[r2SCAN+D3(BJ)] C4N6 in Cmce: length of lattice vector b = 8.776 Å, unit-cell parameter c = 9.505 Å, ρ = 1.613 g/cc, mean nearest-neighbour (NN) spacing = 1.251 Å, shortest C–neighbor distance in the first coordination shell = 1.151 Å, maximum first-shell C–neighbour separation r_max = 1.428 Å; vs experiment: a = 6.675, b = 9.034, c = 9.428 Å (150 K, diffraction, on the paper's own axes)
[HSE] GeO₂ in Ima2 (remark: doubtful: two programs disagree under PBEsol): length of lattice vector b = 8.474 Å
[HSE] NaBr₃ in P1̄ (remark: doubtful: two programs disagree under PBEsol): length of lattice vector b = 7.420 Å
[r²SCAN] PbSi₄C in Imm2, uniaxial strain ε = -1.2% along [010]: length of lattice vector b = 3.842 Å, ρ = 4.792 g/cc, mean nearest-neighbour (NN) spacing = 2.203 Å, average transverse strain = 0.339 %
[r²SCAN] FrAgF₅ in C2/m: length of lattice vector b = 4.216 Å, unit-cell parameter c = 7.017 Å, ρ = 5.438 g/cc, mean nearest-neighbour (NN) spacing = 2.133 Å, cell angle beta (conventional cell) = 128.4 deg
[HSE06+D3] CuC₄N₃ in Ima2 (remark: doubtful: two programs disagree under rVV10): length of lattice vector b = 10.76 Å
[r²SCAN] CsNiH in Cmcm (remark: doubtful): length of lattice vector b = 9.687 Å
[GGA-PBEsol] Na₂CuAg₃Cl₆ in C2, biaxially strained by -2.4% in the (100) plane: length of lattice vector b = 5.879 Å, unit-cell parameter c = 7.944 Å, ρ = 3.616 g/cc, mean nearest-neighbour (NN) spacing = 2.447 Å, maximum first-shell Na–neighbour separation r_max = 2.663 Å
[GGA-PBEsol] CaIn₄Bi₂ in C2/m (remark: doubtful): length of lattice vector b = 4.461 Å
[r²SCAN] Hg₂V₂O₇ in C2/m (remark: doubtful: two programs disagree under PBEsol): length of lattice vector b = 9.113 Å
[r²SCAN] Co₄CuAgAl₂ in Cmmm, biaxially strained by +1.5% in the (001) plane (remark: doubtful: two programs disagree under PBEsol): length of lattice vector b = 7.301 Å
[GGA-PBEsol] NbAuZn in Cmcm (remark: doubtful): length of lattice vector b = 8.741 Å
[r²SCAN] Sr₂HgO₂Cl₂ in C2/m, biaxially strained by +1% in the (001) plane: length of lattice vector b = 4.013 Å, unit-cell parameter c = 7.574 Å, ρ = 5.086 g/cc, mean nearest-neighbour (NN) spacing = 2.436 Å
[GGA-PBEsol] Ag₅Ge in Amm2 (remark: doubtful): length of lattice vector b = 8.586 Å